Simulation summary

crystal; space group; system; theory; result; measured
Mn3PtN; R-3m, No. 166; at 8 GPa; PBEsol; change in cell volume -5.554 %; -
Se; C2/m; -; MS2; mean atomic volume 22 A^3/atom; Se (P21/c): volume 30.13 Å³/atom (diffraction)